DFT results

HSE06 run on rutile SnO2 (P42/mnm), +1.2% shear strain between [001] and [110] finished: average nearest-neighbor distance = 2.056 angstrom, minimum first-shell distance around Sn = 2.053 angstrom, longest Sn–X distance (X = first-shell neighbor) = 2.067 angstrom
r2SCAN run on Na2CaSnSTe3 (Cm), (100)-plane biaxial strain: +1% finished: calculated minimum direct energy gap = 1.484 eV
r2SCAN run on hafnium diselenide (HfSe2) (Pca21) finished: calculated energy gap = 1.14 eV; vs measured: HfSe2 (1T octahedral layered, P-3m1): band gap 1.13 eV
r2SCAN run on RbScGeBr6 (P312) (remark: doubtful: two programs disagree under PBEsol) finished: mh* (harmonic average over directions) = 6.364 mₑ
optPBE-vdW run on Ti3CuAl2 (P4/mmm) finished: density of electronic states g(E) within roughly 0.2 eV on either side of the Fermi level = 0.866 states/eV per atom, G_Hill = 60.05 GPa, Hill-averaged Young's modulus = 153.6 GPa, elastic modulus C11 = 174.7 GPa, elastic modulus C12 = 75.11 GPa, elastic modulus C13 = 95.94 GPa
r2SCAN run on nickel trifluoride (NiF3) (Pm-3m), constrained to the TiF3 lattice (remark: doubtful) finished: density of electronic states g(E) within roughly 0.2 eV on either side of the Fermi level = 1.208 states/eV per atom, maximum local spin moment = 1.399 Bohr magnetons
optB88-vdW run on La4Au3Ge (Pmm2) (remark: doubtful: it includes the strain energy of another functional's geometry) finished: E_f = -0.80 eV per atom
PBEsol+D3(BJ) run on BaCaOS (P63mc) finished: lowest q = 0 optical phonon frequency ν_opt (minus sign if imaginary) = 50.78 cm⁻¹
r2SCAN run on GaAl7Sb8 (P3m1) finished: atomic volume = 29.4 Å³ per atom
SevenNet-0+D3(BJ) (machine-learned potential) run on KPdO6Br (P312) finished: lowest q = 0 optical phonon frequency ν_opt (minus sign if imaginary) = 105.9 cm⁻¹
PBEsol run on AlB4N3P2 (R3m) finished: bulk modulus B0 = 217 GPa
r2SCAN run on SrGaAlTe4 (P4/nbm) finished: conduction-band effective mass = 0.22 mₑ
PBEsol run on CaZn2GaSi (I4mm) finished: E_f = -0.37 eV per atom
r2SCAN run on TaZnGaSi (I-4m2) finished: in-plane ρλ product = 13.56 10⁻¹⁶ Ω m², ρλ along the c-axis = 20.64 10⁻¹⁶ Ω m²
OFR2 run on HfAgCuIn (F-43m) finished: E_f = -0.10 eV per atom
PBEsol+D3 run on BaCdOTe (P63mc) (remark: doubtful: it includes the strain energy of another functional's geometry) finished: E_f = -1.53 eV per atom
r2SCAN+D3(BJ) run on In4Al2P3Sb3 (P3m1), -1.6% axial strain in the [11-20] direction finished: energy difference ΔE with respect to the unstrained lattice = 1.592 meV atom⁻¹, uniaxial normal stress (compression negative) = -1.257 GPa
r2SCAN run on GaAl3As2Sb2 (P3m1), +3.38% [0001]/[11-20] shear strain (remark: without LO-TO splitting) finished: ω_max(Γ) = 363 cm⁻¹
r2SCAN run on Ga4B3Sb7 (R3m) (remark: metallic, and in good metals electrons carry most of the heat; the lattice part leaves out scattering by electrons, so may be too high) finished: lowest q = 0 optical phonon frequency ν_opt (minus sign if imaginary) = 32.19 cm⁻¹, lattice thermal conductivity κL along c at 300 K = 19.25 W/m·K
r2SCAN+SOC run on Mg4PtCu (I422) finished: atomic volume = 18.1 Å³ per atom
RS-DDH run on BaMgGeSe4 (P4/nbm) finished: calculated minimum direct energy gap = 3.255 eV
PBEsol run on CuSn2 (I4/mcm), constrained to the AgSn2 lattice finished: lowest q = 0 optical phonon frequency ν_opt (minus sign if imaginary) = 40.86 cm⁻¹
PET-MAD-S 1.6 (machine-learned potential) run on MoRuCu (I4mm) (remark: without LO-TO splitting) finished: ω_max(Γ) = 245 cm⁻¹
WC run on CaMg2Sb2 (P-3m1), at 6 GPa finished: calculated energy gap = 0.49 eV